{"formula": "Ga2Se5", "sg": "Pnn2", "xc": "DFT-HSE06", "theoretical smallest direct band-gap energy Eg,dir [eV]": 1.92, "theoretical band gap with SOC [eV]": 1.90}
{"formula": "nitrogen trifluoride", "sg": "P2_13", "xc": "rev-vdW-DF2", "theoretical electronic band gap [eV]": 6.42}
{"formula": "SnFe3", "sg": "P6_3/mmc", "xc": "OFR2", "magnetic moment [μB per atom]": 1.76, "measured": "net moment = 1.7 μB/atom (at 2 K, by SQUID magnetometry, on a single crystal)"}
{"formula": "In3As2P", "sg": "P3m1", "xc": "r2SCAN+rVV10", "shear modulus [GPa]": 30, "modulus of elasticity [GPa]": 78}
{"formula": "Zn3Li2Ge3O4N4", "sg": "P-4", "case": "temperature: 300", "xc": "Boltzmann equation in PET-MAD, on a structure that the potential relaxed and DFT didn't", "Tr(κL)/3 at 300 K (BTE, ML interatomic potential) [W/(m K)]": 24.10, "lattice thermal conductivity along the most conductive direction at 300 K from the Boltzmann transport equation with a machine-learned potential [W/(m K)]": 31.47, "min. principal κL (300 K, BTE, MLIP) [W/(m K)]": 9.34, "ratio of κL along the most conductive direction to that along the least conductive at 300 K (Boltzmann transport, ML interatomic potential)": 3.37, "isotropic average of κl at 300 K in the absence of isotopic disorder (MLFF-based Boltzmann transport calculation) [W/(m K)]": 26.15, "average phonon linewidth-to-frequency ratio at 300 K from the Boltzmann transport equation with a machine-learned interatomic potential [%]": 0.69}
{"formula": "HgBa4Si", "sg": "I4", "xc": "DFT-PBEsol", "magnetic moment [μB per atom]": 0.00}
{"formula": "PdFe3", "sg": "P4/mmm", "xc": "DFT-r2SCAN", "maximum local magnetic moment [Bohr magnetons]": 3.16, "magnetic polarization J [T]": 2.08, "magnitude of the spin polarisation P at the Fermi energy [%]": 64, "energy change from FM to the most stable non-FM ordering [meV per magnetic atom]": 6}
{"formula": "TaAlZn2N4", "sg": "I-4", "case": "temperature: 300", "xc": "DFT-HSE06", "κL,c (300 K, BTE, HSE06) [W/(m K)]": 45.13}
{"formula": "TiNbN2", "sg": "P63/mmc", "xc": "DFT-PBEsol", "ρ [g/cm3]": 7.09, "decomposition energy (negative if stable) [meV/atom]": 26, "Fermi-level density of states [per eV per atom]": 0.62}
{"formula": "In4S3", "sg": "Pnnm", "case": "temperature: 300", "xc": "Boltzmann equation in r2SCAN", "lattice thermal conductivity (κxx + κyy + κzz)/3 at 300 K (r2SCAN, BTE) [W/(m K)]": 0.69, "mean phonon Γ/ω at 300 K (r2SCAN BTE) [%]": 4.85, "relative coherence contribution to the lattice thermal conductivity at 300 K (BTE, r2SCAN) [%]": 21.27}
{"formula": "MoTc2Si", "sg": "P42/mmc", "case": "(112) surface", "xc": "DFT-r2SCAN", "surface energy σ [J/m²]": 2.21}
{"formula": "PaRuGe", "sg": "Cmcm", "xc": "DFT-r2SCAN", "ρ [g/cm3]": 11.95, "decomposition energy (negative if stable) [meV/atom]": 44, "cohesive energy of the solid [eV per atom]": 6.17, "Fermi-level density of states [per eV per atom]": 0.73}
{"formula": "Ta3ScS6", "sg": "P6_3/mcm", "case": "temperature: 300", "xc": "DFT-r2SCAN", "remark": "without scattering by electrons", "maximum directional lattice thermal conductivity at 300 K from the Boltzmann transport equation with r2SCAN [W/(m K)]": 29.75, "average LTC at 300 K excluding isotope scattering, from r2SCAN Boltzmann transport calculations [W/(m K)]": 22.65, "aa component of the lattice thermal conductivity tensor at 300 K (BTE with r2SCAN force constants) [W/(m K)]": 29.75, "BTE-calculated b-direction phonon thermal conductivity κph at 300 K in r2SCAN [W/(m K)]": 29.75, "κL along c at 300 K (r2SCAN-BTE) [W/(m K)]": 8.10}
{"formula": "Nb2Zr3Si3O", "sg": "P6_3/mcm", "xc": "r2SCAN, with independent particles", "193 nm k value of the film": 2.15, "film refractive index at 193 nm": 2.11, "thickness for OD 3 at 193 nm [nm]": 49}
{"formula": "InNb6Si", "sg": "Pmna", "xc": "DFT-r2SCAN", "K0 [GPa]": 170}
{"formula": "Hg2BaTe3", "sg": "P-62m", "case": "(10-12) facet", "xc": "r2SCAN+rVV10", "surface energy σ [J/m²]": 0.28}
{"formula": "Sc2NaAsS2", "sg": "R-3m", "case": "start: r²SCAN, carriers: electrons", "xc": "G₀W₀@r2SCAN, with spin-orbit coupling where it matters, averaged at 300 K, over all directions", "average electron effective mass (G0W0) [m₀]": 0.54}
{"formula": "Th3SrSi8", "sg": "P6/mmm", "xc": "DFT-r2SCAN", "shear modulus [GPa]": 42, "modulus of elasticity [GPa]": 109}
{"formula": "yttrium oxide", "sg": "R-3c", "case": "(01-12) facet", "xc": "DFT-r2SCAN", "surface energy σ [J/m²]": 1.20, "measured": "Y2O3 (cubic, Ia-3): mean surface energy = 1.66 J/m² (surface enthalpy)"}
{"formula": "Ta3CaON5", "sg": "Ama2", "case": "(011) facet", "xc": "DFT-r2SCAN", "remark": "may be polar", "surface energy σ [J/m²]": 1.20}
{"formula": "bismuth tantalate", "sg": "C2/c", "xc": "r2SCANh", "theoretical smallest direct band-gap energy Eg,dir [eV]": 4.33, "theoretical band gap with SOC [eV]": 3.65, "ρ [g/cm3]": 9.59, "decomposition energy (negative if stable) [meV/atom]": 47, "measured": "BiTaO4 (phase not stated): density = 9.149 g/cm³ (from XRD lattice parameters); BiTaO4 (P-1): band gap = 3.06 eV (powder, UV-vis diffuse reflectance)"}
{"formula": "ordered Mg0.125Zn0.875Se", "sg": "F-43m", "xc": "DFT-HSE06", "theoretical electronic band gap [eV]": 2.49}
{"formula": "zinc tin nitride", "sg": "P-4m2", "case": "(201) facet", "xc": "DFT-r2SCAN", "remark": "may be polar", "surface energy σ [J/m²]": 1.95}
{"formula": "PdMgAs", "sg": "F-43m", "xc": "DFT-PBEsol", "ρ [g/cm3]": 6.26, "decomposition energy (negative if stable) [meV/atom]": 54, "Fermi-level density of states [per eV per atom]": 0.44}
{"formula": "ThNd7B48", "sg": "Pm-3m", "xc": "DFT-r2SCAN", "shear modulus [GPa]": 122, "modulus of elasticity [GPa]": 300}
{"formula": "Al2Si2O7", "sg": "Fdd2", "xc": "DFT-HSE06", "theoretical electronic band gap [eV]": 7.01}
{"formula": "IrBi6O12", "sg": "R-3", "xc": "DFT-HSE06", "theoretical electronic band gap [eV]": 1.48}
{"formula": "Be2In2Al2SeS7", "sg": "P1", "case": "bands: hse06, direction: fastest, kelvin: 300, field: 100, length: 50", "xc": "ensemble Monte Carlo (on r2SCAN's valleys corrected by HSE06)", "electron mobility parallel to the electric field (Monte Carlo) [cm²/Vs]": 230}
{"formula": "Ru3ScB", "sg": "Pm-3m", "xc": "DFT-r2SCAN", "magnetic moment [μB per atom]": 0.00}
{"formula": "magnesium tetraboride", "sg": "Pnma", "xc": "DFT-HSE06", "theoretical smallest direct band-gap energy Eg,dir [eV]": 1.16, "ρ [g/cm3]": 2.54, "decomposition energy (negative if stable) [meV/atom]": -13, "measured": "density = 2.495 g/cm³ (pycnometry)"}
{"formula": "NaSrCaGeN3", "sg": "C2/m", "xc": "DFT-HSE06", "theoretical electronic band gap [eV]": 2.88}
{"formula": "SrLaAlGeO6", "sg": "F-43m", "case": "(210) surface", "xc": "DFT-r2SCAN", "surface energy σ [J/m²]": 1.67}